We ran r2SCAN+rVV10 on rhombohedral ScTe$_{2}$Tl (space group R$\bar{3}$m) and found that its lowest optical vibration at Γ is 46 cm⁻¹ and its highest vibration at Γ, with the longitudinal shift is 252 cm⁻¹.
We ran r2SCAN meta-GGA on tetragonal FeGa$_{4}$ScSi (space group P4/mmm) and found that its formation energy is -0.27 eV per atom.
We ran r2SCAN+rVV10 on tetragonal GeHf$_{2}$SnTe$_{2}$ (space group P$\bar{4}$m2) and found that its energy above competing phases is 35 meV/atom and its states at Fermi level is 0.13 per eV per atom.
We ran G0W0@r2SCAN (with r2SCAN's spin-orbit coupling added) on GaSi2P (space group Pmm2) and found that its theoretical least direct gap by G0W0 with spin-orbit coupling is 1.59 eV and its theoretical excess of the least direct gap over the band gap by G0W0 with spin-orbit coupling is 0.05 eV.
We ran r2SCAN meta-GGA on trigonal GaGeP (space group P3m1) and found that its volume is 21.2 Å³ per atom.
We ran GGA-PBEsol on tetragonal Al$_{2}$LaZn$_{2}$ (space group I4/mmm) and found that its density is 5.57 g/cm³ and its states at Fermi level is 0.32 per eV per atom.
When Pt3Be4 (space group I4/mmm) is calculated with r2SCAN+rVV10, the volume is 10.8 Å³ per atom.
We ran LDA against the same structure on hexagonal rhodium monotelluride (space group P6$_{3}$/mmc) (compare: structure) and found that its energy in LDA above the lower structure in its try's report is 55 meV per atom.
When rhombohedral zirconium diselenide (space group R$\bar{3}$m) is calculated with HSE06 hybrid DFT, the theoretical least direct gap is 1.84 eV. Experimentally, ZrSe2 (P-3m1) has a smallest direct gap of 1.61 eV.
When orthorhombic CaLiN (space group Pnma) (temperature: 300) is calculated with Boltzmann equation in PET-MAD (on a structure that the potential relaxed and DFT didn't), the free path beyond which half of the heat is carried at 300 K by the Boltzmann equation in a learned potential is 22.6 nm.
When monoclinic O$_{4}$RbTlW (space group C2/m) is calculated with r2SCAN meta-GGA, the magnetic moment is 0.00 μB per atom.
When α-zinc metaphosphate is calculated with r2SCAN meta-GGA (remark: without LO-TO splitting), the highest zone-center phonon is 1260 cm⁻¹.
We ran HSE06 hybrid DFT on trigonal Cd$_{5}$K$_{34}$O$_{24}$Si (space group P31m) and found that its theoretical least direct gap is 2.88 eV.
When ilmenite-type zinc metatitanate (space group R$\bar{3}$) is calculated with r2SCAN meta-GGA, the theoretical band gap is 3.48 eV. As measured, it has a band gap of 3.1 eV.
When cubic Eu$_{3}$LaPd$_{4}$ (space group Im$\bar{3}$m) is calculated with r2SCAN meta-GGA, the density is 8.96 g/cm³, the energy above competing phases is 39 meV/atom, the cohesive energy is 4.07 eV/atom and the states at Fermi level is 0.60 per eV per atom.
We ran GGA-PBE on tetragonal BaGa$_{2}$Ge$_{2}$ (space group I4/mmm) and found that its density is 5.81 g/cm³, its energy above competing phases is 51 meV/atom, its cohesive energy is 3.29 eV/atom and its states at Fermi level is 0.41 per eV per atom.
When Ba3TiO5 (space group Amm2) is calculated with r2SCAN meta-GGA, the volume is 16.7 Å³ per atom.
We ran time-dependent LDA on rocksaline MgMoN$_{2}$ and found that its main peak of electron energy loss by TDDFT is 25.5 eV.
We ran a calculation of effective masses (r2SCAN on HSE06's structure, without spin-orbit coupling) on cubic Ag$_{3}$TaTe$_{4}$ (space group P$\bar{4}$3m) and found that its electron mass in the lightest direction is 1.18 mₑ, its electron mass in the heaviest direction is 1.18 mₑ, its density-of-states mass of the electrons is 2.47 mₑ, its electrons' distance to the next band at their edge is 0.43 eV, its electrons' least distance to the next band, among the states near their edge is 0.24 eV and its mean hole mass is 0.63 mₑ.
When tetragonal Po$_{6}$SrTe$_{2}$ (space group P4/nmm) is calculated with GGA-PBEsol, the theoretical band gap is 0.00 eV.
We ran HSE06 hybrid DFT on orthorhombic Cl$_{3}$H$_{2}$K (space group Pmmn) and found that its theoretical band gap is 7.09 eV.
We ran PBEsol+DMFT at 600 K with a fixed double counting on γ′-tetrairon nitride (double counting: fixed, kelvin: 600) and found that its magnetic ions' share of the states at the poorer edge of the gap by DMFT, taken as 0 if there is no gap or a wide band sets it is 0.0 %.
When monoclinic aluminium phosphate (space group Cc) is calculated with r2SCAN+rVV10, the density is 2.24 g/cm³, the energy above competing phases is 23 meV/atom and the cohesive energy is 5.98 eV/atom. Experiment gives AlPO4 (berlinite, P3121) a density of 2.62 g/cm³ (298 K).
We ran r2SCAN meta-GGA on rhombohedral BrCl$_{3}$Pb$_{2}$ (space group R3m) and found that its magnetic moment is 0.00 μB per atom.
When Li2PdCuH (space group P4/mmm) is calculated with r2SCAN meta-GGA, the theoretical band gap is 0.00 eV.
When cubic TiW$_{3}$ (space group Fm$\bar{3}$m) is calculated with r2SCAN meta-GGA, the volume is 15.8 Å³ per atom.
When rhombohedral rubidium hexafluoroantimonate (space group R$\bar{3}$) is calculated with r2SCAN meta-GGA, the electronic permittivity is 2.01, the lowest optical vibration at Γ is 77 cm⁻¹, the highest vibration at Γ, with the longitudinal shift is 680 cm⁻¹, the lowest polar vibration is 77 cm⁻¹ and the static birefringence is 0.040.
We ran phonons alone in r2SCAN, at 300 K on hexagonal AsH$_{2}$LaNi (space group P$\bar{6}$m2) and found that its mean free path of electrons at 300 K in r2SCAN is 17.8 nm.
When cubic AlIr$_{2}$Zn (space group Fm$\bar{3}$m) is calculated with PBEsol, at 300 K with vibrations, the volume at 300 K with vibrations by PBEsol is 13.46 Å³ per atom.
We ran r2SCAN meta-GGA on tetragonal HfTcTi (space group I4mm) (remark: the magnetic order is undecided) and found that its largest atomic moment is 0.52 μB, its magnetisation is 0.25 T, its size of the spin polarisation at Fermi level is 27 % and its lead of parallel spins over the best other order is 0.0 meV per magnetic atom.
We ran isotropic Eliashberg theory in PBEsol on ZrBeB (space group P63/mmc) and found that its superconducting temperature by isotropic Eliashberg theory is 0.8 K.
We ran r2SCAN+rVV10, averaged at 300 K on Na2CrSe2 (space group Ibam) and found that its mean hole mass is 5.28 mₑ.